Au2 S3 Si1 (Cc) by GGA-PBEsol → compression modulus 20 GPa
Au1 Nb2 Pt1 (Cmmm) by LDA (remark: doubtful: it includes the strain energy of another functional's geometry) → ΔH_f -0.41 eV/atom
Ca2Zn3O5 (R3m) by OFR2 → average volume per atom 13.9 Å³ per atom
Cd3 Mn3 Se4 Te2 (P3m1), in the unit cell of Mg₃Mn₃Se₄Te₂ by HLE17 → calculated VBM–CBM gap 0.86 eV
Ag1 Ca1 Mg1 (I4mm) by GGA-PBEsol → compression modulus 41 GPa
Cu8 Nb1 Ta1 Ti2 (C2/m), under biaxial strain of -1% in the (010) plane by PET-OMAD-S (machine-learned potential) → total energy per atom referenced to zero strain 2.862 meV per atom, avg. in-plane stress (+ = tension) -3.526 GPa
ilmenite-type ZnGeO3 (R-3), +3% biaxial strain in the (11-20) plane, other dimensions held by GGA-PBEsol → ε(0) 21.4
Al1 K1 O4 Si1 (I-4) by GGA-PBEsol → average volume per atom 15.4 Å³ per atom [experimental value: Al1 K1 O4 Si1 (P63): volume 14.32 Å³/atom (diffraction)]
Ag2 F6 Pd1 (P-31m) by GGA-PBEsol → ΔH_f -1.21 eV/atom
W4Pd (Fmmm) by GGA-PBEsol → mass density 18.13 g/cm³, mean NN distance 2.706 Å, unit cell dimension a 3.203 Å, b lattice parameter 4.364 Å, unit cell dimension c 22.07 Å, average distance from the W site to its 14 nearest neighbors 2.899 Å
Ag8 In3 Sn1 (Imm2) by SevenNet-0 (machine-learned potential) → S-wave velocity of the polycrystalline material 1.082 km s⁻¹, elastic Debye temperature θ_D 135.2 K
Hg2 S5 Te2 Zn5 (R3m) by r²SCAN → lowest optical phonon frequency at Γ (imaginary shown as negative) 20.37 cm-1
Br1 Cd3 I2 P1 (Pm), uniaxially strained by +1.5% along [010] by r²SCAN → total energy per atom referenced to zero strain 0.858 meV per atom, tension-positive uniaxial stress 0.514 GPa
rock-salt stannous selenide (Fm-3m), uniaxially strained by -1.2% along [110] by PET-OMAD-S (machine-learned potential) → average volume per atom 26.2 Å³ per atom [experimental value: unstrained SnSe (Fm-3m): volume 27.27 Å³/atom (diffraction)]
CO2 (Ibam) by GGA-PBEsol → lowest optical phonon frequency at Γ (imaginary shown as negative) -181.7 cm-1, direction-averaged optical dielectric constant 3.301, polarization-averaged long-wavelength refractive index 1.817 [experimental value: CO2 (cubic): refractive index 1.4 (at 589 nm, solid CO2)]
As3 Bi1 S2 Te4 (R3m) by TASK → directionally averaged hole effective mass (harmonic mean) 0.242 mₑ